1. (10-10)-oriented TiReSi surface [P-62m], thickness t = 13.8 Å: DFT-r2SCAN E_vac − E_F 4.56 eV
2. NiGe [Pmmn]: PET-OMat-S (machine-learned potential) V/N 13.3 Å³/atom; vs experimental value: NiGe (Pnma): volume = 13.40 Å³/atom (diffraction)
3. InAlP₂ [R3m], Te-on-P substitution (site 5 of 8), doped with 12.5% tellurium: DFT-PBE lattice parameter a 4.091 Å, lattice parameter c 82.19 Å, mean dopant–neighbour distance over the 4 closest atoms 2.746 Å, atomic volume change ΔΩ/Ω_0 5.431 %
4. ZrPtSi [Pnma], Pd-on-Pt substitution, sublattice concentration 1/8: DFT-PBE lattice parameter a 6.652 Å, unit cell dimension b 3.921 Å, lattice parameter c 7.614 Å, mean dopant–neighbour distance over the 4 closest atoms 2.519 Å, atomic volume change ΔΩ/Ω_0 0.029 %
5. SiO₂ [P6₃22], neutral O vacancy defect (site 1 of 2), 36-atom host supercell, Si-rich regime: PW91 (remark: doubtful: it includes the strain energy of another functional's geometry) formation energy E_f 0.63 eV
6. TiN: DFT (LDA) V/N 9.1 Å³/atom; vs experimental value: volume = 9.49 Å³/atom (diffraction)
7. ZrWN2 [P-6m2], B substituting for N (next to 3 W and 2 Zr), 1 in 16: PET-OMat-S (machine-learned potential) energy of substitution 1.22 eV
8. (100)-oriented HfVO₄ surface [Cmmm], thickness t = 13.1 Å: DFT-PBE largest single-site spin moment (m_max) 1.169 μ_B
9. CuZnS₄ [P2₁/c]: DFT-PBEsol bulk modulus K 92 GPa
10. double perovskite Cs2AgInF6 [Fm-3m], (110) surface, 12.7 Å film: DFT-PBEsol calculated E_g 2.06 eV
11. InGaNAs [P3m1], (11-20) surface, 7.6 Å film: DFT (LDA) ionization energy 5.35 eV
12. (100)-oriented monoclinic InGaO₃ surface, thickness t = 19.1 Å: DFT-PBEsol ionization energy 6.71 eV
13. HfZrTaSe₆ [P312], sheet, layer number N = 1: PBE+D3(BJ) average DOS within approximately ±0.2 eV of the Fermi level 0.401 states/eV per atom
14. TiAgAl₂ [P4/mmm]: EAM (force field) (remark: doubtful: it relaxed to a cell whose proportions differ from the given one's by over 8%) elastic stiffness constant C44 26.18 GPa, polycrystalline Poisson's ratio ν (Hill average) 0.365, longitudinal sound velocity v_l (polycrystalline) 4.542 km s⁻¹, polycrystalline shear wave velocity 2.091 km s⁻¹, θ_D from the mean sound velocity 271.3 K
15. Cu₂GeSe₄ [I-42m]: PET-OMat-S (machine-learned potential) V/N 23.1 Å³/atom
16. HfNCl, Nb-on-Hf substitution in a sheet, sublattice concentration 1/8: DFT-HSE06 (remark: doubtful) E_vac − E_F 4.14 eV
17. (10-10)-oriented delta′-NbN surface [P6₃/mmc], thickness t = 5.1 Å: DFT-r2SCAN average DOS within approximately ±0.2 eV of the Fermi level 0.716 states/eV per atom
18. thortveitite (Sc₂Si₂O₇): DFT-HSE06 calculated maximum gap around the Fermi energy 6.309 eV, calculated HOMO-LUMO gap 6.309 eV
19. Sc3Al2N5 [Immm], (010) surface, 8.9 Å film: DFT-PBE avg. NN distance r_NN 2.114 Å, slab thickness between the outermost nuclei 6.694 Å, shortest nearest-neighbor distance 2.087 Å
20. NbCoPb [F-43m]: DFT-PBEsol Hill shear modulus 67.87 GPa, Hill Young's modulus E_H 178.6 GPa, elastic stiffness constant C11 290.4 GPa, elastic stiffness constant C12 96.65 GPa, elastic stiffness constant C44 53.32 GPa
21. MgZnSiO₄ [Imma]: PBE+D3(BJ) (remark: doubtful: it includes the strain energy of another functional's geometry) E_f -2.43 eV per atom
22. ZrTi₂VC₂N₂ [P2/m]: DFT-PBE mean separation ⟨d⟩ between titanium and its 6 closest neighbors 2.169 Å, mean separation ⟨d⟩ between zirconium and its 6 closest neighbors 2.242 Å
23. Sc₂TiSiO₇ [Cm]: PBE+U V/N 12.6 Å³/atom
24. Al₂AsP [P-4m2]: PET-OMAD-S+D3(BJ) (machine-learned potential) V/N 21.1 Å³/atom